First-principles data

With hybrid DFT (HSE06), we obtain for NaSbF$_6$ [R$\bar{3}$] a calculated band gap of 7.77 eV.

In experiments on MgWO4 (P2/c), the band gap is 4.95 eV (77 K, excitation threshold of thermally stimulated luminescence). Calculations on MgWO$_4$ [P$\bar{1}$] with hybrid DFT (HSE06) yield a calculated band gap of 4.47 eV.

Experimentally, SbI3 (R-3) has a band gap of 2.3 eV. With GW (G₀W₀@r2SCAN), we obtain for SbI3 [Cc] (start: r²SCAN) a calculated band gap of 2.50 eV.

Calculations on NaPaO$_3$ [R$\bar{3}$] with hybrid DFT (HSE06) yield a calculated band gap of 5.21 eV.

With GW (G₀W₀@r2SCAN), we obtain for TiSiSe4 [C2/m] (start: r²SCAN) a calculated band gap of 1.35 eV.

With DFT (r2SCAN), we obtain for TmPt$_2$B [P6$_2$22] (remark: 4f levels left out) a calculated band gap of 0.00 eV.

In experiments on BiI (C2/m), the band gap is 0.09 eV (ARPES). With hybrid DFT (HSE06), we obtain for beta-BiI a calculated band gap of 1.24 eV.

Calculations on NaGeCl$_3$ [R3c] with hybrid DFT (HSE06) yield a calculated band gap of 3.38 eV.

Calculations on Eu2SnBr6 [P-3m1] with r2SCAN+rVV10 yield a calculated band gap of 0.67 eV.

With hybrid DFT (HSE06), we obtain for Na$_2$(NO$_3$)Cl [Pnma] a calculated band gap of 5.32 eV.

With r2SCAN+rVV10, we obtain for LiSb$_2$O$_3$I [P321] a calculated band gap of 2.77 eV.

In the lab, Mg3As2 (cubic, Ia-3) shows a band gap of 2.6 eV. With GW (G₀W₀@r2SCAN), we obtain for β-Mg3As2 [P-3m1] (start: r²SCAN) a calculated band gap of 1.97 eV.

Calculations on CaSnSiS4 [P21] with hybrid DFT (HSE06) yield a calculated band gap of 2.47 eV.

With DFT (r2SCAN), we obtain for Ba$_5$Ga$_5$Pb [P$\bar{6}$m2] a calculated band gap of 0.00 eV.

With DD-r2SCANH with spin-orbit coupling, we obtain for Li$_2$BaSrF$_6$ [Fm$\bar{3}$m] a calculated band gap of 12.00 eV.

Calculations on CsScO$_2$ [I$\bar{4}$2d] with GW (G₀W₀@r2SCAN) yield a calculated band gap of 5.95 eV.

With DFT (r2SCAN), we obtain for LiMoN$_2$ [R3m] a calculated band gap of 0.00 eV.

Calculations on Pb$_2$InSe$_2$Br [Imm2] with DFT (r2SCAN) yield a calculated band gap of 0.00 eV.

Calculations on LiAuI4 [P21/c] with hybrid DFT (HSE06) yield a calculated band gap of 1.22 eV.

Calculations on Hf$_2$S [P$\bar{3}$m1] with DFT (r2SCAN) yield a calculated band gap of 0.00 eV.

Calculations on Ba$_2$Pb [Pnma] with hybrid DFT (HSE06) yield a calculated band gap of 0.37 eV.

With hybrid DFT (HSE06), we obtain for LiNbI$_2$Cl$_6$ [P2/m] a calculated band gap of 1.62 eV.

Measurements on Na2PdC2 (P-3m1) find a smallest direct gap of 2.09 eV (powder, diffuse reflectance). With DD-r2SCANH with spin-orbit coupling, we obtain for Na$_2$PdC$_2$ [P$\bar{3}$m1] a calculated band gap of 1.78 eV.

Calculations on Li$_5$BCH$_2$ [P$\bar{3}$m1] with DFT (r2SCAN) yield a calculated band gap of 0.00 eV.